MgRuIn (Amm2, #38) / PBEsol / volume: 16.8 Å³ per atom
Cu8InSn2 (C2/m) / PBEsol / volume: 14.2 Å³ per atom
ScP (P63/mmc, #194) / r²SCAN / volume: 19.5 Å³ per atom [experiment: ScP (Fm-3m): volume = 18.74 Å³/atom (diffraction)]
La2Pt8NiPd (P6/mmm, #191), (10-10)-plane biaxial strain: +2% / r²SCAN / volume: 18.5 Å³ per atom
Ba5SrLa2In8 (I4/mmm), +2% biaxial strain in the (100) plane / HSE06 / volume: 37.4 Å³ per atom
CO2 (Pbcn, #60) / SevenNet-l3i5+D3(BJ) (machine-learned potential) / volume: 14.4 Å³ per atom [experiment: CO2 (Pa-3): volume = 14.82 Å³/atom (150 K, diffraction)]
Mn5Fe (Amm2, #38) / MACE-MPA-0 (machine-learned potential) / volume: 10.8 Å³ per atom
Pt (R-3m, #166), (0001)-plane biaxial strain: +1% / r²SCAN / volume: 15.5 Å³ per atom [experiment: unstrained Pt (Fm-3m): volume = 15.09 Å³/atom (diffraction)]